Computed values

Calculations on TaAu5 (P4/mmm, #123) (+0.75% uniaxial strain along [100]) with r2SCAN yield a c-axis length of 12.03 Å, a theoretical density of 18.39 g/cm³, a mean nearest-neighbour (NN) spacing of 2.877 Å, a d_min(Au–first shell) of 2.853 Å, a largest Au–ligand distance in the first coordination shell of 2.971 Å and a mean transverse normal strain of -0.289 %. With PBEsol, we obtain for Mg2Hg3ZnS6 (P3m1) a formation energy per atom of -0.67 eV/atom. Calculations on CrPt12Zn3 (P4/mmm, #123) with HLE17 yield a mean density of states in a window of roughly ±0.4 eV centred on E_F of 0.868 states/eV per atom, a spin polarisation of the electronic states near the Fermi level of 10.63 % and a largest local magnetic moment (spin contribution) of 3.879 μB. Calculations on PtPd4Ag3Au (Imm2) (+1.12% shear strain between [001] and [100]) with r2SCAN yield a mean nearest-neighbour (NN) spacing of 2.789 Å, a d_min(Ag–first shell) of 2.792 Å and a largest Ag–ligand distance in the first coordination shell of 2.907 Å. With HSE06, we obtain for NiPdSn8 (C222) (remark: doubtful: it includes the strain energy of another functional's geometry) a formation energy per atom of -0.16 eV/atom. With SCAN+rVV10, we obtain for ZrHg2Sb (I-4m2, #119) (-1.6% biaxial strain in the (001) plane) a calculated VBM–CBM gap of 0.00 eV. Calculations on Sc4Pd3 (R-3m, #166) with r2SCAN yield a single-crystal elastic constant C33 of 130.6 GPa, a single-crystal elastic constant C44 of 45.79 GPa, an isotropic Poisson ratio (VRH) of 0.337, an aggregate compressional wave velocity V_P of 4.890 km s⁻¹, a transverse acoustic velocity v_T in polycrystalline form of 2.426 km s⁻¹ and a θ_D from the mean sound velocity of 300.0 K. With MACE-MPA-0+D3(BJ) (machine-learned potential), we obtain for C4H9N7 (P21/m, #11) (at 4 GPa) (remark: doubtful: it relaxed to a cell whose proportions differ from the given one's by over 8%) a volume per atom of 8.5 Å³ per atom. Experiment gives C4H9N7 (P21/m) at ambient pressure a volume of 9.42 Å³/atom (273 K, diffraction). Calculations on MnMoF6 (P63/mmc, #194) with PBEsol yield a formation energy per atom of -1.91 eV/atom. Calculations on V2WO8 (P1, #1) (Cm order with 20% unlike pairs) with EV93 yield a calculated VBM–CBM gap of 1.32 eV. Calculations on Co6PtNi (Pmm2, #25) with PBEsol+DMFT yield a largest screened d-shell local moment in the paramagnetic phase of 0.978 μB, a largest unscreened (instantaneous) d-shell local moment of 1.686 μB and a quasiparticle mass enhancement 1/Z of 2.378. Calculations on Sr2OTe (P4/nmm) (at 8 GPa) with HSE06 yield a calculated VBM–CBM gap of 2.50 eV. Calculations on Pb4SnSTe4 (I4/mmm) (-2.4% uniaxial strain along [001]) with HSE06 yield a calculated VBM–CBM gap of 0.60 eV. With PBEsol, we obtain for RuNi3 (Pm-3m, #221) (remark: without LO-TO splitting) a top zone-centre optical mode of 266 cm⁻¹. Calculations on Pb2CuWO6 (C2/m, #12) with PBEsol yield a volume per atom of 12.6 Å³ per atom. With LDA, we obtain for PbSrAsBr (R3m, #160) a calculated VBM–CBM gap of 1.14 eV.